formula; space group; system; functional; remark; result; lab value
L21 AgAuZn₂; -; -; DFT-PBEsol; -; "DOS within ~0.2 eV of E_F 0.246 states/eV per atom; ⟨v_F⟩ 14.03 10⁵ m/s"; -
S₂Se₂TaTi; P6̄m2; -; DFT (LDA); -; DOS within ~0.2 eV of E_F 0.505 states/eV per atom; -
AsBaNi₂P; I4mm; -; DFT-PBE; -; DOS within ~0.2 eV of E_F 0.748 states/eV per atom; -
SnSb; F-43m; -; SCAN; -; "DOS within ~0.2 eV of E_F 1.010 states/eV per atom; ⟨v_F⟩ 4.780 10⁵ m/s"; -
Al₂GaInSe₆; P3̄m1; +1.5% biaxial strain in the (10-10) plane; PBE+D3(BJ); -; "DOS within ~0.2 eV of E_F 0.363 states/eV per atom; ΔE vs. the undeformed cell 1.384 meV/atom; mean in-plane stress (negative in compression) 0.741 GPa"; -
Al₃B₅C; Amm2; -; revPBE; -; DOS within ~0.2 eV of E_F 0.173 states/eV per atom; -
Nb2V2CN3; Imm2; -3% uniaxial strain along [001]; DFT-PBEsol; -; "DOS within ~0.2 eV of E_F 0.471 states/eV per atom; ΔE vs. the undeformed cell 12.93 meV/atom; uniaxial stress (tension positive) -14.08 GPa"; -
Co₃Pd; R3̄m; -3% biaxial strain in the (0001) plane, other dimensions held; DFT-PBEsol; -; "DOS within ~0.2 eV of E_F 1.044 states/eV per atom; ⟨v_F⟩ 3.230 10⁵ m/s; degree of spin polarisation around E_F -68.34 %; maximum spin magnetic moment on a single atom 1.685 μB; ΔE vs. the undeformed cell 40.84 meV/atom; mean in-plane stress (negative in compression) -20.36 GPa"; -
AuNi2Sn; Fm-3m; on the lattice of PdNi2Sn; DFT-PBEsol; -; "DOS within ~0.2 eV of E_F 0.484 states/eV per atom; ⟨v_F⟩ 7.106 10⁵ m/s; maximum spin magnetic moment on a single atom 0.000 μB"; -
C₄GeSi₄Sn; Imm2; +1% biaxial strain in the (001) plane; DFT-PBE; -; "DOS within ~0.2 eV of E_F 0.097 states/eV per atom; ΔE vs. the undeformed cell 2.282 meV/atom; mean in-plane stress (negative in compression) 2.841 GPa"; -
WMoN2; P3m1; +1% biaxial strain in the (10-10) plane; DFT-PBE; -; "DOS within ~0.2 eV of E_F 0.693 states/eV per atom; ΔE vs. the undeformed cell 3.379 meV/atom; mean in-plane stress (negative in compression) 4.664 GPa"; -
Bi₂CaMn; P4/nmm; +1.5% shear strain between [110] and [001]; PW91; not the ground state; "DOS within ~0.2 eV of E_F 0.694 states/eV per atom; degree of spin polarisation around E_F -24.92 %; maximum spin magnetic moment on a single atom 4.059 μB; ΔE vs. the undeformed cell 0.387 meV/atom; τ 0.293 GPa"; unstrained Bi2CaMn (P4/nmm): ordered moment = 3.68 μB (single crystal, for Mn, 50 K, single-crystal neutron diffraction)
NaSSeTi; Pmm2; +3% biaxial strain in the (001) plane; DFT (LDA); -; "DOS within ~0.2 eV of E_F 0.776 states/eV per atom; degree of spin polarisation around E_F 61.10 %; maximum spin magnetic moment on a single atom 0.739 μB; ΔE vs. the undeformed cell 4.503 meV/atom; mean in-plane stress (negative in compression) 1.124 GPa"; -
CGe₃Si₄; P4̄3m; -; DFT-r2SCAN; doubtful; DOS within ~0.2 eV of E_F 0.034 states/eV per atom; -
TaNbCN; R3m; -; DFT-PBE; -; "DOS within ~0.2 eV of E_F 0.293 states/eV per atom; ⟨v_F⟩ 7.785 10⁵ m/s"; -
Cu₂H₂Th; P6/mmm; -; DFT-PBEsol; -; DOS within ~0.2 eV of E_F 0.494 states/eV per atom; -